{"formula": "(100) ordered Hf0.5Ti0.5O2 surface", "sg": "Cmmm", "case": "outermost layer O, subsurface HfTiO2, from the bulk band edges", "xc": "HSE06 hybrid DFT", "ionization potential [eV]": 8.7}
{"formula": "(010) ordered Ca3Sb1.5P0.5 surface", "sg": "P21/c", "case": "outermost layer Ca, subsurface Ca and CaSb, from the bulk band edges", "xc": "r2SCAN+rVV10", "ionization potential [eV]": 3.1}
{"formula": "(100) CrCaP2O7 surface", "sg": "P-1", "case": "outermost layer O, subsurface O, from the bulk band edges", "xc": "r2SCAN+U", "ionization potential [eV]": 5.8}
{"formula": "(010) ordered Ba0.25Sr0.75O surface", "sg": "Cmmm", "case": "outermost layer BaSrO2, subsurface Sr2O2, from the bulk band edges", "xc": "r2SCAN meta-GGA", "ionization potential [eV]": 3.2}
{"formula": "(010) orthorhombic SnCaO3 surface", "case": "outermost layer O, subsurface Sn, from the bulk band edges", "xc": "HSE06 hybrid DFT", "ionization potential [eV]": 7.4, "measured": "SnCaO3 (Pnma): ionisation energy 8.207 eV (film, 17 nm, in situ UPS)"}
{"formula": "(010) Cu2SiTe3 surface", "sg": "Cc", "case": "outermost layer CuSiTe2, subsurface Cu2Te2, from the bulk band edges", "xc": "r2SCAN+rVV10", "ionization potential [eV]": 4.6}
{"formula": "(110) GdK3As2S8 surface", "sg": "C2/c", "case": "outermost layer K, subsurface As, from the bulk band edges", "xc": "HSE06 hybrid DFT", "ionization potential [eV]": 6.2}
{"formula": "(010) V3ZnO8 surface", "sg": "Iba2", "case": "outermost layer half a layer of O, subsurface half a layer of O and O, from the bulk band edges", "xc": "r2SCAN+U", "ionization potential [eV]": 7.5}
{"formula": "La2NCl3", "sg": "Ibam", "case": "(010) surface, ending in Cl over La, from the bulk band edges", "xc": "HSE06 hybrid DFT", "ionization potential [eV]": 6.9}
{"formula": "(110) InAgTeSe surface", "sg": "Cc", "case": "outermost layer Te, subsurface In, from the bulk band edges", "xc": "r2SCAN+rVV10", "ionization potential [eV]": 5.3}
{"formula": "(100) TeSe2 surface", "sg": "C2/m", "case": "outermost layer Se, subsurface Te, from the bulk band edges", "xc": "r2SCAN+rVV10", "ionization potential [eV]": 5.1}
{"formula": "(112) zircon-type TaBO4 surface", "case": "outermost layer O, subsurface O and TaB, from the bulk band edges", "xc": "HSE06 hybrid DFT", "ionization potential [eV]": 9.0}
{"formula": "(001) MoPrO4Br surface", "sg": "P-1", "case": "outermost layer O, subsurface Br and Mo, from the bulk band edges", "xc": "r2SCAN meta-GGA", "remark": "4f levels left out", "ionization potential [eV]": 7.6}
{"formula": "(101) C28H22CuN8O6 surface", "sg": "P-1", "case": "outermost layer H (out of CuH6O2), subsurface H (out of H2O), CH (out of C2H3), CN (out of C2N), N, C2H (out of C3H2), half a layer of C, CH, half a layer of C, N, CH (out of C3H2), C2N, C (out of C2N), CH2 (out of C2H3), C, CO, HO (out of H2O), CuH5O2 (out of CuH6O2) and H2O, from the bulk band edges", "xc": "HSE06 hybrid DFT", "ionization potential [eV]": 5.2}
{"formula": "(001) Ag5PO4Se surface", "sg": "P4/nmm", "case": "outermost layer Se, subsurface 4 Ag, from the bulk band edges", "xc": "HSE06 hybrid DFT", "ionization potential [eV]": 5.9}
{"formula": "(100) Sr3Cu3P4O16 surface", "sg": "C2/c", "case": "outermost layer Cu, subsurface O, from the bulk band edges", "xc": "HSE06 hybrid DFT", "ionization potential [eV]": 7.5}